formula & space group & case & theory & theoretical band gap [eV] & measured \\
\hline
α-GeS & - & - & PBE0@PBE & 2.32 & band gap = 1.6 eV \\
ZrTiS4 & P21/m & (010) surface, 7.5 Å film & GGA-PBEsol & 1.05 & - \\
CdI2-type HfS₂ & - & 2D form, 5L & vdW-DF2 & 1.27 & bulk HfS2 (P-3m1): band gap = 1.96 eV (indirect) \\
In1 Na1 O2 & #166 & - & HSE06@PBE & 3.27 & optical gap = 3.85 eV (from a Tauc plot, at an unstated temperature, by diffuse reflectance, on a powder) \\
Mo2 S2 Se1 Te1 & #8 & - & HSE06@PBE & 0.94 & - \\
ferroelectric LiTaO₃ & - & (112̄0)-oriented surface, 5.2 Å thick layer & PBE0@PBE & 6.31 & bulk LiTaO3 (R3c): band gap = 4.7 eV \\
As1 B3 N2 & #12 & (100)-oriented surface, 5.4 Å thick layer & GGA-PBE & 0.00 & - \\
L12 Fe₃Ge & - & (111)-oriented surface, 4.1 Å thick layer & GGA-PBE & 0.00 & - \\